| Formula | Symmetry | Case | expt. | Method | Remark | Result |
|---|---|---|---|---|---|---|
| Ag2ScInS4 | I-4 | - | - | WC | - | compression modulus 68 GPa |
| B2 ScRu | - | - | Young's modulus 155 GPa (B2) | GGA-PBEsol | - | electronic DOS in a window of about ±0.4 eV centered on the Fermi energy 0.922 states/eV per atom; G_VRH 58.80 GPa; Hill Young's modulus E_H 156.9 GPa; C11 262.9 GPa; C12 104.5 GPa; C44 48.10 GPa |
| LaCuS2 | P3m1 | - | LaCuS2 (P21/c): volume 20.70 Å³/atom (diffraction) | optB88-vdW | - | mean atomic volume 23.1 Å³ per atom |
| Pb4SnS4Se | R-3m | - | - | r²SCAN | - | formation enthalpy -0.63 eV per atom |
| In4AlPAs4 | Imm2 | - | - | r2SCAN+rVV10 | - | computed VBM–CBM gap 0.69 eV |
| LiNbO3-type zinc metatitanate | R3c | uniaxial strain ∥ [1-100]: -0.8% | - | rigid-ion Morse (force field) | - | total energy per atom referenced to zero strain 0.584 meV per atom; uniaxial stress σ (positive in tension) -2.324 GPa |
| Lu2BiAsO8 | C2 | (001) in-plane biaxial strain of -1.2% | - | r²SCAN | - | computed smallest valence-to-conduction band gap at the same k-point 2.010 eV |
| LaPtI | P-3m1 | +2.25% biaxial strain in the (0001) plane, other dimensions held | - | rVV10 | - | softest optical mode frequency at q = 0 (negative if unstable) 39.60 1/cm |
| NbWSi | Pnma | - | - | HISS | - | mean atomic volume 15.3 Å³ per atom |
| NaAsS2 | C2/c | - | - | N12 | without LO-TO splitting | ω_max(Γ) 384 1/cm |
| LiYSSe | R3m | - | - | RPA@r2SCAN | - | formation enthalpy -2.08 eV per atom |
| Sc2InGaN4 | Cmmm | - | - | HSE | - | computed VBM–CBM gap 1.54 eV |